{"formula": "tetragonal MoNbO4", "sg": "I-4m2", "case": "(100) face, 4.0 Å thin film", "xc": "rMS-RPBEl", "workfunction [eV]": 3.82}
{"formula": "Pt2Hf", "case": "thin (101)-oriented layer, thickness ≈ 13 Å, indexed as {301} in the underlying tetragonal cell, Ni substituted for the outermost Pt", "xc": "DFT (PBEsol)", "workfunction [eV]": 4.52}
{"formula": "hexagonal HfTe", "sg": "P-6m2", "case": "(11-20) face, 9.2 Å thin film", "xc": "HSE06 hybrid DFT", "workfunction [eV]": 3.64}
{"formula": "rhombohedral Cu3Ni3Co", "sg": "R3m", "case": "(11-20) face, 6.2 Å thin film", "xc": "r2SCAN meta-GGA", "workfunction [eV]": 4.38}
{"formula": "BaCa2Mg", "sg": "P4/mmm", "case": "(110) surface, 5.5 Å film", "xc": "r2SCAN+SOC", "workfunction [eV]": 2.52}
{"formula": "ZrTiPt2Si2", "sg": "Pmc21", "case": "(010) surface, 14.9 Å film", "xc": "rev-vdW-DF2", "workfunction [eV]": 4.14}
{"formula": "orthorhombic PdNb8", "sg": "Fmmm", "case": "(001) face, 13.7 Å thin film", "xc": "DFT (PBEsol)", "workfunction [eV]": 4.65}
{"formula": "orthorhombic RuTa2Sc", "sg": "Immm", "case": "(100) face, 9.5 Å thin film", "xc": "r2SCAN meta-GGA", "workfunction [eV]": 3.47}
{"formula": "cubic Ti4MgO8", "sg": "F-43m", "case": "(001) face, 12.6 Å thin film", "xc": "DFT (PBEsol)", "remark": "doubtful: the k-mesh, or the interpolation on it, may be too coarse", "workfunction [eV]": 3.38}
{"formula": "hexagonal SnY2C", "sg": "P63/mmc", "case": "(11-20) face, 9.0 Å thin film", "xc": "r2SCAN+SOC", "workfunction [eV]": 2.96}
{"formula": "Ga3Zn6Sr2", "case": "thin (10-10)-oriented layer, thickness ≈ 13 Å, indices referred to the ordered cell, Tl substituted for the outermost Ga", "xc": "DFT-LDA", "workfunction [eV]": 3.23}
{"formula": "tetragonal Cu5Ag", "sg": "P4/mmm", "case": "(110) face, 3.7 Å thin film", "xc": "DFT (PBEsol)", "workfunction [eV]": 4.79}
{"formula": "monoclinic Mo4V", "sg": "C2/m", "case": "(100) face, 6.3 Å thin film", "xc": "MS-PBEl", "workfunction [eV]": 3.93}
{"formula": "tetragonal Al", "sg": "I4/mmm", "case": "(110) face, 16.0 Å thin film", "xc": "DFT (PBEsol)", "workfunction [eV]": 4.32, "expt.": "Al (fcc, Fm-3m): work function = 4.3 eV ((110) face, ultraviolet photoemission)"}
{"formula": "CuAgLa2", "case": "thin (110)-oriented layer, about 8 Å thick, with gold in place of the outermost silver", "xc": "BLYP", "workfunction [eV]": 2.71}
{"formula": "tetragonal Ni4Pt4CoFe", "sg": "P4mm", "case": "(110) face, 7.5 Å thin film", "xc": "HSE06 hybrid DFT", "workfunction [eV]": 4.67}
{"formula": "tetragonal PuOI", "sg": "P4/nmm", "case": "two-dimensional (2D) nanosheet, 2-layer stack", "xc": "LDA+U", "remark": "doubtful", "workfunction [eV]": 5.35}
{"formula": "tetragonal Au3V2", "sg": "P4/nmm", "case": "(110) face, 9.3 Å thin film", "xc": "r2SCAN meta-GGA", "remark": "not the ground state; doubtful", "workfunction [eV]": 4.52}
{"formula": "trigonal VTi3C2P2", "sg": "P3m1", "case": "(11-20) face, 6.2 Å thin film", "xc": "HSE06 hybrid DFT", "workfunction [eV]": 4.21}
{"formula": "orthorhombic Ru2YCP", "sg": "Cmcm", "case": "(100) face, 5.6 Å thin film", "xc": "DFT (PBEsol)", "workfunction [eV]": 4.12}
{"formula": "Mn3N2", "case": "thin (101)-oriented layer, about 11 Å thick, with iron in place of the outermost manganese", "xc": "vdW-DF-C09", "workfunction [eV]": 4.75}
{"formula": "tetragonal Al5Co3Ru2", "sg": "P4/mmm", "case": "(101) face, 11.3 Å thin film", "xc": "DFT (PBEsol)", "workfunction [eV]": 4.04}
{"formula": "hexagonal Zr8Sc", "sg": "P6/mmm", "case": "(10-10) face, 7.4 Å thin film", "xc": "r2SCAN+SOC", "workfunction [eV]": 4.18}
{"formula": "monoclinic Ga5Zn2Ag4", "sg": "C2/m", "case": "(001) face, 12.6 Å thin film", "xc": "r2SCAN meta-GGA", "workfunction [eV]": 4.34}
{"formula": "Au2InSn", "case": "(100) film, about 8 Å thick ({11-20} on the underlying hexagonal axes), with Bi for the outermost In", "xc": "BEEF-vdW", "workfunction [eV]": 4.53}
{"formula": "orthorhombic GaRh6Sc5", "sg": "Immm", "case": "(001) face, 13.3 Å thin film", "xc": "r2SCAN meta-GGA", "workfunction [eV]": 4.04}
{"formula": "orthorhombic Au2PdTi", "sg": "Pmmn", "case": "(100) face, 4.7 Å thin film", "xc": "HLE17", "workfunction [eV]": 5.38}
{"formula": "TaHfS3Se", "case": "two-dimensional (2D) nanosheet", "xc": "r2SCAN+rVV10", "remark": "doubtful", "workfunction [eV]": 5.17}
{"formula": "MnB", "sg": "Cmcm", "case": "(001) surface, 13.2 Å film", "xc": "r2SCAN meta-GGA", "workfunction [eV]": 4.52}
{"formula": "monoclinic Pt2VS3Se3", "sg": "Cm", "case": "two-dimensional (2D) nanosheet, 2-layer stack", "xc": "rev-vdW-DF2", "remark": "doubtful", "workfunction [eV]": 5.00}
{"formula": "tetragonal Al3Ru2Mg", "sg": "P4/mmm", "case": "(110) face, 8.7 Å thin film", "xc": "SG4", "workfunction [eV]": 4.37}
{"formula": "hexagonal PdZr6Te2", "sg": "P-62m", "case": "(10-10) face, 20.0 Å thin film", "xc": "r2SCAN+SOC", "workfunction [eV]": 3.69}